Calculations on a two-dimensional structure of InSnTe with DFT-LDA yield an ionization potential of 4.96 eV. Calculations on the (010) surface of Ca2HfPbO6 [P21/c] (5.8 Å film) with r2SCAN+rVV10 yield an ionization potential of 5.78 eV. Calculations on a two-dimensional structure of zirconium(IV) sulfide [R-3m] (4-layer) with r2SCAN+D3(BJ)-ATM yield an ionization potential of 6.74 eV. Measurements on ZrS2 (P-3m1) find an ionisation energy of 6.9 eV (single crystal, (001) face, photoemission threshold). With r2SCAN+rVV10, we obtain for a two-dimensional structure of Hf3SSe2Te3 [R3] (2-layer) an ionization potential of 4.90 eV. Calculations on a sheet of AuTlBr4 [C2/m] (3 layers) with HSE yield an ionization potential of 7.26 eV. With r2SCAN+rVV10, we obtain for the (1 0 1) surface of MgGa2Te4 [I-42m] (21.4 Å thick layer) an ionization potential of 5.61 eV. With HISS, we obtain for the (0 0 1) surface of ScAsSe [Pnma] (9.0 Å thick layer) an ionization potential of 5.18 eV. With HISS+SOC, we obtain for the (0 1 0) surface of lanthanum indium oxide [P21/m] (8.2 Å thick layer) an ionization potential of 6.65 eV. Calculations on the (1 1 0) surface of Ge3C2 [Imm2] (11.4 Å thick layer) with HSE yield an ionization potential of 4.85 eV. Calculations on the (0 1 0) surface of CdHg2S3 [Imm2] (12.4 Å thick layer) with r2SCAN+rVV10 yield an ionization potential of 6.06 eV. Calculations on the (1 1 0) surface of Sc2InAlN4 [P4mm] (8.9 Å thick layer) with r²SCAN yield an ionization potential of 4.02 eV. With DFT-LDA, we obtain for a two-dimensional structure of BiSbSe3 [Pmn21] (1L) (remark: doubtful) an ionization potential of 5.48 eV. Calculations on the (11-20) surface of LaTlSeTe [R3m] (6.7 Å film) with HSE yield an ionization potential of 4.57 eV. Calculations on a (001)-oriented film of ScAlN2 (~8 Å thick ({100} of the parent cubic lattice)) with HSE yield an ionization potential of 3.57 eV. With HSEsol, we obtain for the (111) surface of Cs2ThCl6 [Fm-3m] (6.2 Å film) an ionization potential of 8.04 eV. With GGA-PBEsol, we obtain for the (0 0 1) surface of La2GaN3 [C2/c] (17.8 Å thick layer) an ionization potential of 4.03 eV. With AM05, we obtain for the (1 0 0) surface of HfSbTe [Immm] (3.8 Å thick layer) an ionization potential of 4.33 eV. With PBEsol+D3(BJ), we obtain for the (0 1 0) surface of InAlTe3 [P21/c] (12.2 Å thick layer) an ionization potential of 5.43 eV. Calculations on the (1 0 0) surface of Zn5S3Se2 [Imm2] (5.8 Å thick layer) with HSE yield an ionization potential of 6.52 eV. With r²SCAN, we obtain for the (0 1 0) surface of Sc2MnNiO6 [P21/c] (10.7 Å thick layer) (remark: not the ground state) an ionization potential of 5.80 eV. With HSE, we obtain for the (0 1 0) surface of Cs2BaCd2Te4 [C2/m] (7.1 Å thick layer) an ionization potential of 3.68 eV. Calculations on the (0 1 0) surface of In5Cl3I2 [C2/m] (9.5 Å thick layer) with GGA-PBEsol yield an ionization potential of 4.91 eV. With TASK, we obtain for a (11-20)-oriented film of BeZnS2 (~7 Å thick ({110} of the parent cubic lattice)) an ionization potential of 6.65 eV. Calculations on the (11-20) surface of barium fluorotitanate [R-3m] (7.4 Å thick layer) with HISS+SOC yield an ionization potential of 11.77 eV. With optB86b-vdW, we obtain for the (0 1 0) surface of Ge2Bi2Se5 [Cm] (11.5 Å thick layer) an ionization potential of 4.78 eV. With HSE, we obtain for the (0 1 0) surface of Mg5SSe4 [Immm] (10.8 Å thick layer) an ionization potential of 5.76 eV. Calculations on a neutral Cl vacancy in a sheet of PdCl2 (36-atom cell) with GGA-PBEsol yield an ionization potential of 5.78 eV. Calculations on the point defect S_Se (site 2 of 4) in a sheet of WMo2Se4Te2 (1-in-12 replacement) with HSE12 (remark: doubtful) yield an ionization potential of 5.93 eV. With HSE, we obtain for the (1 0 0) surface of Li2RaSnSe4 [I-42m] (3.6 Å thick layer) an ionization potential of 6.24 eV. Calculations on a sheet of ZrSnS2Se2 [Pmn21] (2 layers) with GGA-PBEsol yield an ionization potential of 6.22 eV. With HSE, we obtain for the (100) surface of SnTaO3 [C2] (5.2 Å film) an ionization potential of 5.86 eV. With r²SCAN, we obtain for the neutral point defect Va_Se (4-fold site) in a sheet of YHSe2 (32-atom host supercell) (remark: doubtful) an ionization potential of 4.59 eV.